When intermetallic PdAu₂Zn₂ (R3̄m, no. 166) (-1.5% biaxial strain in the (0001) plane) is calculated with DFT-PBEsol, the wavenumber of the lowest-lying optical phonon at the Brillouin zone centre (negative if imaginary) is 101.9 cm-1.
We ran DFT-PBEsol on the silver titanium chromium sulfide Ag₂TiCrS₄ (P2/m, no. 10) and found that its N(E) within ~0.2 eV of EF is 0.279 states/eV per atom, its spin polarization ratio near the Fermi energy is -48.24 %, its shear modulus (VRH average) is 26.08 GPa, its aggregate Young's modulus Y (VRH) is 70.08 GPa, its largest local magnetic moment (spin contribution) is 2.199 Bohr magnetons and its ν_VRH is 0.344.
We ran DFT-PBEsol on the potassium vanadium bromide KVBr₆ (F4̄3m, no. 216) and found that its formation energy from the elements is -1.1 eV/atom.
When CrCu2Pd (P4/mmm) (on the lattice of CrPt2Pd) is calculated with DFT-HSE06, the magnetic moment is 1.2 μB/atom.
When tetrataenite (NiFe) (+1.2% shear strain between [001] and [100]) is calculated with PBEsol+DMFT, the maximum PM-phase persistent d-shell moment is 2.235 Bohr magnetons and the highest instantaneous on-site magnetic moment of the d electrons is 2.587 Bohr magnetons.
We ran DFT (LDA) on intermetallic Zr₂NbIr₂ (Immm, no. 71) (on the lattice of Zr2NbCo2) and found that its N(E) within ~0.2 eV of EF is 0.741 states/eV per atom.
When MoCrN (P4/nmm) is calculated with DFT-HSE06, the formation energy from the elements is 0.1 eV/atom.
When ordered Mg₀.₇₅Hg₀.₂₅S (Cmmm, no. 65) is calculated with DFT-HSE06, the computed minimum direct band gap is 1.153 eV.
When the rubidium mercury indium fluoride RbHgInF₆ (P312, no. 149) is calculated with DD-r2SCANH+SOC, the computed band gap is 8.3 eV.
We ran r2SCAN+SOC on Li₂InScSe₃S (P1, no. 1) and found that its mh* (harmonic average over directions) is 1.112 m_0.
When intermetallic Ni₂AuIn (P4/mmm, no. 123) is calculated with DFT-HSE06, the shear modulus (VRH average) is 64.30 GPa, the aggregate Young's modulus Y (VRH) is 169.7 GPa, the c11 is 231.3 GPa, the c12 is 110.8 GPa, the c13 is 134.0 GPa and the c33 is 193.1 GPa.
When nitrogen (N) (C222₁, no. 20) (at 3 GPa) is calculated with HSE06+D3, the computed minimum direct band gap is 9.285 eV. In experiments on N2 (Pa-3), the optical gap is 8.5 eV (film, 6 K, VUV absorption).
We ran SevenNet-l3i5+D3(BJ) (machine-learned potential) on InNbO4 (P2/c) and found that its formation energy from the elements is -2.2 eV/atom.
We ran DFT-r2SCAN on the cadmium zinc sulfide CdZn₂S₃ (I4̄m2, no. 119) (+2.25% biaxial strain in the (001) plane) and found that its cell parameter a is 3.990 Å, its lattice constant c is 16.35 Å, its ρ is 4.330 g/cc, its average nearest-neighbour interatomic distance is 2.389 Å, its smallest first-neighbour distance of cadmium is 2.533 Å and its longest Cd bond length in the first coordination shell is 2.533 Å.
We ran r2SCAN+D3(BJ) on HfSe₂Br₂ (C2/m, no. 12) and found that its wavenumber of the lowest-lying optical phonon at the Brillouin zone centre (negative if imaginary) is 54.88 cm-1.
We ran DFT-HSE06 on Sc2TiZnN (P4/mmm) (remark: doubtful: it includes the strain energy of another functional's geometry) and found that its formation energy from the elements is -1.0 eV/atom.
We ran DFT-PBEsol on intermetallic Pt₂AgAu₅ (I4/mmm, no. 139) (remark: without LO-TO splitting) and found that its highest Γ-point phonon frequency is 179 cm-1.
We ran DFT-r2SCAN on CuAgB2S4 (I-4) and found that its electron effective mass m* is 0.52 m_0.
When the potassium barium hafnium oxide KBaHf₂O₆ (Fm3̄m, no. 225) is calculated with DFT-HSE06, the N(E) within ~0.2 eV of EF is 0.516 states/eV per atom.
When intermetallic Ba₈Cu₃Au (C2/m, no. 12) is calculated with PET-MAD-S 1.6 (machine-learned potential), the polycrystalline transverse sound velocity is 1.401 km s⁻¹ and the θD from the mean sound velocity is 135.0 K.
When Y₂In₂BN₅ (R3̄m, no. 166) is calculated with DFT-r2SCAN (remark: without LO-TO splitting), the highest Γ-point phonon frequency is 694 cm-1.
When Hf3Si (I4/mmm) is calculated with vdW-DF-cx, the formation energy from the elements is -0.3 eV/atom.
When InAl6Sb7 (R3m) is calculated with DFT-PBEsol, the ρ is 4.477 g/cc, the average nearest-neighbour interatomic distance is 2.673 Å, the cell parameter a is 4.390 Å, the lattice constant c is 75.27 Å and the average nearest-neighbor distance at the 4-coordinate Sb site is 2.689 Å.
We ran DFT-PBEsol on the barium gold antimonide BaAu₄Sb (F4̄3m, no. 216) (remark: without LO-TO splitting) and found that its highest Γ-point phonon frequency is 166 cm-1.